- NiRh4Pd [P4/mmm]: r2SCAN μ_0M_s 0.48 T, spin polarization at EF 12 %
- La6In5Sn [Cmmm]: r2SCAN heat of formation -0.67 eV/atom
- PbCu4(SeO3)4Br2 [C2/c]: r2SCAN heat of formation -0.83 eV/atom
- Li5TiCl8 [Cmmm]: r²SCAN+U shifted to the HSE06 gap index of refraction for a-polarized light (589 nm) 1.78, RI at 589 nm (along b) 1.76, refractive index nc at 589 nm 1.80
- NiPt [Pmmm]: r2SCAN μ_0M_s 0.54 T, spin polarization at EF -61 %; vs measured: Ni0.5Pt0.5 (alloy, Fm-3m): saturation moment per atom 0.22 μB (average moment per atom)
- ScNiSn [P-62m]: r2SCAN unscreened free-electron (Drude) plasma energy 3.03 eV, minimum unscreened plasma energy over polarizations 1.01 eV, energy of the lowest plasmon mode 15.06 eV, solar absorptance of an opaque sample 45 %, VLT (10 nm film) 21 %, width of the hyperbolic frequency range 0.35 eV
- Y2Mg3Ni2 [Cmmm]: r2SCAN real part of the dielectric function at 633 nm -11, imaginary part of the relative permittivity at 633 nm 18
- MnPt12Sn3 [P4/mmm]: r2SCAN modulus of elasticity in shear 71.1 GPa, modulus of elasticity in tension 193 GPa, Poisson ratio 0.36, ρ 17.9 g/cm3, modulus of hydrostatic compression 222 GPa, universal anisotropic index 0.14